Calculated properties

Calculations on Pd6InGe (space group Fmmm) with BEEF-vdW yield a cell volume per atom of 16 A^3/atom. With HSE06, we obtain for GaSc2F9 (space group P-3m1) (-3.6% axial strain in the [0001] direction) a cell volume per atom of 15 A^3/atom. With HSE06, we obtain for Ba3Si2Ge2 (space group Immm) a cell volume per atom of 29 A^3/atom. With r2SCAN, we obtain for SnCo2Sc (space group P4/mmm) (P4/mmm ordered phase, 67% dissimilar pairs) (remark: doubtful) a cell volume per atom of 15 A^3/atom. In experiments on SnCo2Sc (Fm-3m), the volume is 14.81 Å³/atom (diffraction). With HSE06, we obtain for Sn5Co2Y4 (space group C2/m) (ε_biax = -1% in the (010) plane) a cell volume per atom of 23 A^3/atom. With PBEsol, we obtain for In3CuAuCo (space group P-3m1) a cell volume per atom of 19 A^3/atom. With r2SCAN, we obtain for C4H7I2NTe2 (space group Cc) (+2.4% axial strain in the [001] direction) a cell volume per atom of 18 A^3/atom. Calculations on AlPt6Cr (space group P4/mmm) with PBEsol yield a cell volume per atom of 14 A^3/atom.